Calculated properties

Compound  Space group  System  Theory  Remark  Result  lab value
Y2Al3BN6  Cm  -  LDA  -  orientationally averaged effective hole mass (harmonic average) 1.363 m_e  -
AuInI4  P-3m1, No. 164  -  PBE+D3(BJ)  -  density of states N(E) averaged over approximately EF ± 0.4 eV 0.810 states/eV per atom  -
MnP-type nickel monosilicide  -  +1% uniaxial deformation along [010]  GGA-PBEsol  -  density of states N(E) averaged over approximately EF ± 0.2 eV 0.241 states/eV per atom; elastic strain energy 0.508 meV per atom; applied uniaxial stress (σ > 0 for tension) 0.892 GPa  -
silica (SiO2)  Fd-3m, No. 227  +1% (110) biaxial strain  GGA-PBE  -  ρ 1.899 g/cm3; mean nearest-neighbour (NN) spacing 1.621 Å; smallest first-neighbour distance of silicon 1.618 Å; longest Si–neighbour distance in the first coordination sphere 1.625 Å; εzz (z normal to the (110) plane) -0.829 %  unstrained SiO2 (β-cristobalite, Fd-3m): density 2.2 g/cm³
LiVF4  I41md, No. 109  +1.2% (100) biaxial strain  GGA-PBEsol  -  lattice constant c 6.142 Å; ρ 3.398 g/cm3; mean nearest-neighbour (NN) spacing 1.921 Å; smallest first-neighbour distance of fluorine 1.887 Å; longest F–neighbour distance in the first coordination sphere 2.244 Å; εzz (z normal to the (100) plane) -0.579 %  -
Rh3Cu3Sn2  R-3m  -  SevenNet-l3i5 (machine-learned potential)  without LO-TO splitting  maximum zone-center phonon frequency (no LO-TO splitting) 204 cm^-1  -
sulvanite-type Cu3TaSe4  P-43m  +0.8% uniaxial strain along [111]  optB88-vdW  -  average electron effective mass 1.11 m_e  -
YSc4AlN6  P4mm, No. 99  -2% (001) biaxial strain  MACE-MPA-0 (machine-learned potential)  -  V/N 12 Å^3/atom  -
Ti2WAl5  Pmm2, No. 25  -1% (001) biaxial strain  GGA-PBEsol  -  density of states N(E) averaged over approximately EF ± 0.2 eV 0.589 states/eV per atom; elastic strain energy 1.884 meV per atom; mean biaxial stress (tension positive) -1.907 GPa  -
ordered Sb2Se0.5Te2.5  R-3m, No. 166  -  optB88-vdW  -  formation enthalpy -0.2 eV per atom  -
BiNbBr8  C2/m, No. 12  -0.75% (001) biaxial strain  LDA  -  V/N 28 Å^3/atom  -
MgCuPCl  P4/mmm, No. 123  -  PBEsol+SOC  -  density of states N(E) averaged over approximately EF ± 0.2 eV 0.671 states/eV per atom  -
Hf3Nb2O10  I4/mmm  +2.4% biaxial strain in the (001) plane  PET-MAD-S 1.6 (machine-learned potential)  -  V/N 11 Å^3/atom  -
InAlN2  P3m1  +3% uniaxial strain along [0001]  GW (G0W0@PBE)  -  computed bandgap energy 1.0 eV  Al0.5In0.5N (alloy, wurtzite, P63mc): optical gap 2.56 eV (film, sputtered on sapphire, degenerate n-type 10^20-10^21 cm-3, Burstein-Moss shifted)
ordered In0.25Ga0.25Al0.5N  P-42m, No. 111  -  WC  -  average electron effective mass 0.21 m_e  -
Hf2TiVN4  Cmmm, No. 65  -1% (001) biaxial strain  MACE-MPA-0 (machine-learned potential)  -  V/N 11 Å^3/atom  -
ordered Ga0.5Al0.5  Pm-3m, No. 221  -  AM05  doubtful: it includes the strain energy of another functional's geometry  ΔE (vs. Cm phase) 55.44 meV per atom  -
3R-MoSSe  -  -  r²SCAN+rVV10  -  V/N 19 Å^3/atom  -
Cs2AuCoF6  Fm-3m, No. 225  at the lattice parameters of Cs2AgCoF6  GGA-PBEsol  -  mean nearest-neighbour (NN) spacing 2.219 Å  -
ordered Ta0.75Nb0.25C  C2/m, No. 12  +0.5% uniaxial deformation along [001]  PET-OMat-S (machine-learned potential)  -  V/N 11 Å^3/atom  -
Hf3SiSe8  C2/m, No. 12  -  PET-MAD-S 1.6 (machine-learned potential)  without LO-TO splitting  maximum zone-center phonon frequency (no LO-TO splitting) 304 cm^-1  -
Ta3VO10  Pm, No. 6  at 20 GPa  r²SCAN  -  unit cell dimension a 3.789 Å; cell parameter along the b axis 3.683 Å; lattice constant c 12.39 Å; ρ 7.240 g/cm3; mean nearest-neighbour (NN) spacing 1.821 Å; smallest first-neighbour distance of vanadium 1.603 Å  -
GaAlP2  R3m  -  MACE-MPA-0 (machine-learned potential)  -  V/N 21 Å^3/atom  -
SmMn2Si2  I4/mmm, No. 139  -1% (001) biaxial strain  r²SCAN  -  net magnetization 2.0 μB/atom  -
KMnGaF6  Imma  -  r²SCAN  -  maximum local spin moment 4.620 Bohr magnetons  -
KBiS2  R-3m  -  MACE-MPA-0+D3(BJ) (machine-learned potential)  -  C44 29.80 GPa; νH 0.252; longitudinal acoustic velocity (polycrystalline average) 3.834 km/s; polycrystalline transverse sound velocity 2.208 km/s; Debye temperature derived from elastic moduli 244.4 K  -
ordered AlP0.5As0.5  P-4m2, No. 115  -  PET-OMAD-S (machine-learned potential)  -  V/N 22 Å^3/atom  -
ordered Mg0.4Zn0.6O  R3m, No. 160  -  rigid-ion Morse (force field)  -  V/N 12 Å^3/atom  -
chalcopyrite CuBS2  -  -  GGA-PBE  -  ρ 4.003 g/cm3; mean nearest-neighbour (NN) spacing 2.039 Å; unit cell dimension a 5.031 Å; lattice constant c 9.077 Å; average nearest-neighbor distance at the 4-coordinate Cu site 2.288 Å  a = 5.044, c = 8.947 Å (powder X-ray diffraction)
MgSnN2  R3m  -  GGA-PBE  -  V/N 14 Å^3/atom  -
ordered Hf0.5Zr0.5S0.75Se1.25  P3m1, No. 156  +1% (0001) biaxial strain  HSE06@PBE  -  computed lowest direct bandgap 1.981 eV  -
ordered PbGe0.25Sn0.75  P2, No. 3  +2% [001] uniaxial strain, lateral dimensions fixed  PET-OMat-S (machine-learned potential)  -  elastic strain energy 1.971 meV per atom; applied uniaxial stress (σ > 0 for tension) 0.822 GPa  -